{"compound": "CsPbI2Br perovskite", "space_group": "P4/mmm", "method": "GGA-PBEsol", "formation energy [eV/atom]": -1.24}
{"compound": "Mo4N3", "space_group": "I4/mmm", "method": "SevenNet-0 (machine-learned potential)", "remark": "without LO-TO splitting", "highest zone-center phonon frequency [cm-1]": 547}
{"compound": "CdZnSe2", "space_group": "P3m1", "method": "PET-OMat-S (machine-learned potential)", "remark": "without LO-TO splitting", "highest zone-center phonon frequency [cm-1]": 195}
{"compound": "wurtzite InSb", "method": "PET-MAD-S 1.6+D3(BJ) (machine-learned potential)", "remark": "without LO-TO splitting", "highest zone-center phonon frequency [cm-1]": 179, "measured": "InSb (zincblende, F-43m): highest zone-centre phonon 179.6 cm⁻¹ (300 K, polarized micro-Raman)"}
{"compound": "In2SeS", "system": "sheet", "method": "GGA-PBEsol", "calculated smallest direct gap [eV]": 1.858}
{"compound": "Hf3ZrCN3", "space_group": "Pm", "system": "uniaxial [100] strain of +2.4%, laterally clamped", "method": "PET-OMAD-S (machine-learned potential)", "energy relative to the unstrained cell [meV/atom]": 9.535, "uniaxial stress, positive in tension [GPa]": 10.91}
{"compound": "CdZn3SeTe3", "space_group": "P3m1", "system": "at 1.5 GPa", "method": "GGA-PBEsol", "change in volume [%]": -2.821}
{"compound": "Zr2GeSiS2", "space_group": "P-4m2", "method": "GGA-PBEsol", "lattice constant a [Å]": 3.560, "lattice constant c [Å]": 7.990, "density [g/cm³]": 5.695, "mean distance to the nearest neighbour [Å]": 2.610, "shortest distance from Ge to its first shell of neighbours [Å]": 2.517, "longest distance from Ge to its first shell of neighbours [Å]": 2.819}